| formula | space group | system | observed | theory | cell volume per atom [Å3/atom] |
|---|---|---|---|---|---|
| Cs2PdCl4 | C2/m | - | Cs2PdCl4 (P4/mmm): volume = 36.76 Å³/atom (diffraction) | HSEsol | 34.8 |
| sodium thioantimonite | R3c | - | - | DFT-PBE | 24.7 |
| LuZrN2 | R-3m | - | - | DFT-r2SCAN | 12.5 |
| RuZr2I2 | R-3m | - | - | r2SCAN+rVV10 | 27.1 |
| BeB2C2 | Pbcm | - | - | DFT-r2SCAN | 7.8 |
| TcTa3Ti | I4mm | - | - | r2SCAN+rVV10 | 16.8 |
| Pb2Ni2F15 | P1 | - | - | DFT-r2SCAN | 13.1 |
| Ca3Ru4Ge4 | I-43m | - | - | DFT-r2SCAN | 19.6 |
| sodium fluoride | P6_3/mmc | - | NaF (Fm-3m): volume = 12.44 Å³/atom (303 K, diffraction) | DFT-r2SCAN | 12.2 |
| Ti3NbSn2B4 | P-6m2 | - | - | DFT-PBE | 13.2 |
| BaReO3 | P63/mmc | - | - | DFT-r2SCAN | 13.6 |
| CuS2 | C2 | - | CuS2 (P21): volume = 15.50 Å³/atom (293 K, diffraction) | r2SCAN+rVV10 | 17.9 |
| Ni3W2B | P6_3/mmc | treated as non-magnetic | - | DFT-r2SCAN | 11.1 |
| Be5Si5C6N2 | P3m1 | - | - | DFT-r2SCAN | 8.7 |
| InK3Br4 | R3m | - | - | r2SCAN+rVV10 | 34.8 |
| Sc6ZnGa | Amm2 | - | - | DFT-r2SCAN | 22.1 |